Within r²SCAN, Fe3As (iron arsenide) (#221) is found to have an elastic Debye temperature of 415.8 K.
Ba2LaSbO6 (#225) was studied in SevenNet-l3i5 (machine-learned potential), where its energy of formation equals -2.62 eV/atom.
Within r²SCAN, HfAgGe2 (hafnium silver germanide) (#129) is found to have a bulk modulus of 119 GPa.
Within r²SCAN, Sc5Sb4Te (#71) is found to have a density of 5.454 g/cm³, a mean distance to the nearest neighbour of 2.921 Å, a lattice constant a of 4.168 Å, a lattice constant b of 5.886 Å, a lattice constant c of 20.84 Å and a mean distance from the Te site to its 6 nearest neighbours of 2.992 Å.
Sn5S2Se4Te4 (P3m1) was studied in r2SCAN+D3(BJ), where its energy of formation equals -0.30 eV/atom.
Within GGA-PBEsol, FeRhPt intermetallic (#107) (strained +2.4% in shear between [001] and [100]) (remark: not the ground state) is found to have a density of states within about 0.2 eV of the Fermi level of 1.322 states/eV per atom, a mean Fermi velocity of 3.401 10⁵ m/s, a spin polarisation near the Fermi level of 25.54 %, a largest spin moment on one atom of 2.601 μB, an energy relative to the unstrained cell of 3.307 meV/atom and a shear stress of 3.333 GPa.
WTa4 (C2/m) was studied in MACE-MPA-0 (machine-learned potential), where its energy of formation equals -0.03 eV/atom.
CsCN (Pmmn) was studied in LDA, where its volume equals 28.2 Å³/atom.
Within HSE06, ordered Mg0.2Zn0.8S0.6Te0.4 (#160) is found to have a calculated smallest direct gap of 1.302 eV.
Within HSE06, ordered Mg0.5Cd0.5S0.5Se0.5 (#160) (-0.75% [0001] uniaxial strain) is found to have a volume of 25.7 Å³/atom.
Within PET-MAD-S 1.6 (machine-learned potential), PbTe (lead telluride) (#194) is found to have an elastic constant C44 of 33.24 GPa, a Poisson's ratio (Hill average) of 0.281, a longitudinal speed of sound in a polycrystal of 2.888 km/s, a transverse speed of sound in a polycrystal of 1.594 km/s and an elastic Debye temperature of 161.0 K. Experimentally, PbTe (Fm-3m) has a Poisson's ratio of 0.256 (isotropic average of measured elastic constants). Experimentally, PbTe (NaCl type, Fm-3m) has a transverse speed of sound of 1600 m/s. Experimentally, PbTe (cubic, Fm-3m) has a Debye temperature of 125 K (single crystal). Experimentally, PbTe (rock-salt, Fm-3m) has a longitudinal speed of sound of 2910 m/s (ultrasonic).
PdLi6 intermetallic (#166) was studied in PET-OMat-S (machine-learned potential), where its bulk modulus equals 23 GPa.
NiPd2CuSn4 (C2/m) was studied in HISS, where its volume equals 18.7 Å³/atom.
Within GAM, HfIr intermetallic (#123) is found to have an elastic Debye temperature of 265.0 K.
Ca3FeRuS8 (calcium iron ruthenium sulfide) (#160) was studied in GGA-PBEsol, where its calculated band gap equals 0.00 eV.
Within PET-MAD-S 1.6 (machine-learned potential), WRu2Al8 intermetallic (#12) is found to have a volume of 14.4 Å³/atom.
Within SevenNet-0 (machine-learned potential), Ga6PAs5 (#5) is found to have a bulk modulus of 62 GPa.
Ba2TiSnO6 (barium titanium tin oxide) (#123) was studied in r²SCAN, where its volume equals 13.5 Å³/atom.
Within PET-OMat-S (machine-learned potential), TaPd6Zn intermetallic (#123) (remark: without LO-TO splitting) is found to have a top optical phonon of 209 cm-1.
Within MACE-MPA-0+D3(BJ) (machine-learned potential), In8P7As (Fmm2) is found to have an energy of formation of -0.18 eV/atom.
Within HSE06, Mg5CdS2Se4 (#1) is found to have a calculated band gap of 3.43 eV.
SnPt2S2Se4 (#156) (+0.75% [0001] uniaxial strain) was studied in rev-vdW-DF2, where its density of states within about 0.2 eV of the Fermi level equals 0.134 states/eV per atom, its energy relative to the unstrained cell equals 0.014 meV/atom and its uniaxial stress, positive in tension equals 0.170 GPa.
Mg2ZnO3 (I4/mmm) (+0.5% biaxial strain in the (100) plane) was studied in MACE-MPA-0 (machine-learned potential), where its volume equals 9.9 Å³/atom.
Ga3AlN3P (R3m) (-1.5% biaxial strain in the (0001) plane, other dimensions held) was studied in HSE06, where its mean distance to the nearest neighbour equals 1.976 Å, its shortest distance from P to its first shell of neighbours equals 2.184 Å and its longest distance from P to its first shell of neighbours equals 2.215 Å.
WMnFeGa (P4222) was studied in r²SCAN, where its lattice constant a equals 5.855 Å, its lattice constant c equals 5.839 Å, its density equals 12.09 g/cm³, its mean distance to the nearest neighbour equals 2.522 Å, its shortest distance from Mn to its first shell of neighbours equals 2.504 Å and its longest distance from Mn to its first shell of neighbours equals 2.562 Å.
ordered In0.5Ga0.25Al0.25P (#160) (-1.6% biaxial strain parallel to (0001)) was studied in LDA, where its hole mass (harmonic mean over directions) equals 0.215 m_e.
C15 HfFe2 (#227) was studied in r²SCAN, where its bulk modulus equals 154 GPa.
Cd2Zn2Se3Te (C2) (+1% biaxial strain in the (001) plane, other dimensions held) was studied in r²SCAN, where its calculated smallest direct gap equals 1.181 eV.
ScNbO4 (C2/c) was studied in SevenNet-0 (machine-learned potential) (remark: without LO-TO splitting), where its top optical phonon equals 771 cm-1.
Within r2SCAN-L, WGe2 (tungsten germanide) (#62) is found to have a reflectance at 589 nm of 47.53 %, a refractive index at 589 nm of 5.079, an extinction coefficient at 589 nm of 1.329, a refractive index at 193 nm of 1.825 and an extinction coefficient at 193 nm of 3.639.
Within r2SCAN+D3(BJ), VTe2 (vanadium telluride) (#160) is found to have a volume of 25.6 Å³/atom. As measured, VTe2 (C2/m) has a volume of 24.47 Å³/atom (diffraction).
Within r2SCAN+rVV10, C4H6O2S2 (#2) is found to have a volume of 10.4 Å³/atom. Measurements on it find a volume of 10.92 Å³/atom (153 K, diffraction).